Simulation summary

Crystal  Theory  Remark  Highest zone-center phonon [cm⁻¹]  experimental value
rock-salt MnO  SCAN  without LO-TO splitting  245  highest zone-centre phonon = 267.8 cm⁻¹ (rock salt, paramagnetic, single crystal, 300 K, inelastic neutron scattering)